δ′-NbN (P63/mmc) | r²SCAN | bulk modulus K 334 GPa; vs lab value: NbN (hexagonal epsilon-NbN, P63/mmc): bulk modulus 373.3 GPa (ceramic, 300 K, ultrasonic interferometry)
La3YO4Br2I2 (I4mm) | LDA | E_form -3.27 eV atom⁻¹
Ba4N2HI (R-3m) | PBE0+SOC | computed smallest direct gap 2.768 eV
CSi3 (P3m1) | PET-MAD-S 1.6 (machine-learned potential) | volume per atom 14.5 Å3/atom
CuSiAsS (R3m) | r²SCAN | volume per atom 19.0 Å3/atom
CuAu (R-3m) | MACE-MPA-0 (machine-learned potential) | volume per atom 15.4 Å3/atom; vs lab value: CuAu (P4/mmm): volume 14.39 Å³/atom (diffraction)
GaNi2Pd (P4/mmm), +1.6% (110) biaxial strain, out-of-plane dimension fixed | PBEsol | D(E) averaged from about 0.2 eV below to about 0.2 eV above E_F 0.925 states/eV per atom | average Fermi velocity 2.488 10⁵ m/s | spin polarisation near the Fermi level -46.82 % | maximum spin magnetic moment on a single atom 0.359 μ_B | elastic strain energy 8.407 meV/atom | average in-plane normal stress (+ tensile, − compressive) 6.633 GPa
CdCa2O3 (P-3m1) | PBEsol | volume per atom 13.3 Å3/atom